Calculated properties

SbCrO3 (space group #161); HSE06 (remark: doubtful); largest on-site spin moment 2.557 Bohr magnetons
Cu2CoSiS4 (space group #7); r2SCAN+rVV10 (remark: not the ground state); largest on-site spin moment 2.303 Bohr magnetons
RbFeSe2 (space group C2/c); LDA; largest on-site spin moment 2.990 Bohr magnetons; vs experiment: ordered moment 2.66 μB (powder, for Fe, neutron diffraction)
PdNiF6 (space group R-3); mBEEF; largest on-site spin moment 1.698 Bohr magnetons
MnPtBr6 (space group R-3); vdW-DF-cx (remark: not the ground state); largest on-site spin moment 4.233 Bohr magnetons
BaNi2Sn2O7 (space group #139); r2SCAN (remark: not the ground state); largest on-site spin moment 1.695 Bohr magnetons
Ni3SeO5 (space group #146); PBEsol+U+SOC; largest on-site spin moment 1.777 Bohr magnetons; maximum magnitude of the site-projected orbital moment 0.204 Bohr magnetons
Ba2ErBiO6 (space group Fm-3m), on the lattice of Ba2ErSbO6; sX-LDA (remark: doubtful: the run may have ended in a false, metastable or unconverged electronic or spin state); largest on-site spin moment 3.622 Bohr magnetons
LaFeF6 (space group #225), +0.8% biaxial strain in the (110) plane; CAM-B3LYP; largest on-site spin moment 4.291 Bohr magnetons; E_strained − E_unstrained 0.947 meV/atom; half-trace of the in-plane stress tensor (compression negative) 0.963 GPa
MnBeZn2O4 (space group I-42m); AM05; largest on-site spin moment 3.870 Bohr magnetons
CsTbS2 (space group #194); HSE06; largest on-site spin moment 5.900 Bohr magnetons
SrMoF6 (space group #149); N12-SX; largest on-site spin moment 1.719 Bohr magnetons
NiO (space group R-3m), -2% uniaxial strain along [1-100]; mBEEF; largest on-site spin moment 1.568 Bohr magnetons; E_strained − E_unstrained 3.533 meV/atom; uniaxial stress (tension positive) -4.681 GPa; vs experiment: unstrained NiO (rhombohedral, R-3m): ordered moment 2 μB (for Ni, neutron diffraction)
V2SiO5 (space group #141), -4.5% uniaxial strain along [001]; r2SCAN; largest on-site spin moment 1.673 Bohr magnetons; E_strained − E_unstrained 13.60 meV/atom; uniaxial stress (tension positive) -8.546 GPa
La2CrMoO8 (space group #5), +3% uniaxial strain along [001], other dimensions held; TM; largest on-site spin moment 1.685 Bohr magnetons
ruthenium tribromide (RuBr3) (space group #12); PBEsol+SOC; largest on-site spin moment 0.718 Bohr magnetons; maximum magnitude of the site-projected orbital moment 0.143 Bohr magnetons; vs experiment: RuBr3 (BiI3-type honeycomb, R-3): ordered moment 0.74 μB (for Ru, 3 K, neutron powder diffraction)
CuC2N2S2 (space group P-1); optB86b-vdW+SOC (remark: not the ground state); largest on-site spin moment 0.417 Bohr magnetons; maximum magnitude of the site-projected orbital moment 0.035 Bohr magnetons; vs experiment: ordered moment 0.3 μB (triclinic chain structure, for Cu, 1.4 K, powder neutron diffraction)
PbSc2RuO6 (space group R3), +2% biaxial strain in the (0001) plane, other dimensions held; r2SCAN+rVV10; largest on-site spin moment 1.294 Bohr magnetons; E_strained − E_unstrained 11.56 meV/atom; half-trace of the in-plane stress tensor (compression negative) 7.150 GPa
HfV2MoO6 (space group R3); HSE06 (remark: doubtful: the run may have ended in a false, metastable or unconverged electronic or spin state); largest on-site spin moment 2.435 Bohr magnetons
Ti2CoS3 (space group #182); HSE06 (remark: not the ground state); largest on-site spin moment 1.953 Bohr magnetons
RhO2F6 (space group P-1), at 2 GPa; LDA; largest on-site spin moment 1.224 Bohr magnetons
Rb2V2Br3Cl3 (space group #6); r2SCAN (remark: not the ground state; doubtful: two programs disagree under PBEsol); largest on-site spin moment 2.612 Bohr magnetons; formation energy referenced to the P63/mmc phases of RbVBr3 and RbVCl3 -24.30 meV/atom
ilmenite-type sodium manganese trichloride, +1.5% biaxial strain in the (11-20) plane; optB86b-vdW; largest on-site spin moment 4.440 Bohr magnetons
Ti2Cu3Ga (space group P4/mmm), on the lattice of Ti2Ru3Ga; LDA; largest on-site spin moment 0.001 Bohr magnetons
MoF3 (space group R-3c); mBEEF (remark: not the ground state); largest on-site spin moment 2.653 Bohr magnetons; vs experiment: ordered moment 3 μB (distorted ReO3 type, for Mo)
cubic manganese hexafluorozirconate, -1% biaxial strain in the (001) plane; PBEsol+U; largest on-site spin moment 4.693 Bohr magnetons
CrFeF6 (space group #148); mTASK (remark: not the ground state); largest on-site spin moment 4.415 Bohr magnetons
NiSnF6 (space group #148), -3% uniaxial strain along [0001], other dimensions held; HSE06; largest on-site spin moment 1.814 Bohr magnetons; E_strained − E_unstrained 3.111 meV/atom; uniaxial stress (tension positive) -2.373 GPa
2H-VSe2 (space group P63/mmc); SCAN; largest on-site spin moment 1.135 Bohr magnetons
ZnMnO3 (space group R-3); optPBE-vdW; largest on-site spin moment 2.753 Bohr magnetons
CaMnSe2O8 (space group #12), on the lattice of CaMnS2O8; SCAN+rVV10; largest on-site spin moment 4.501 Bohr magnetons
orthorhombic copper metagermanate; r2SCAN+rVV10 (remark: not the ground state); largest on-site spin moment 0.688 Bohr magnetons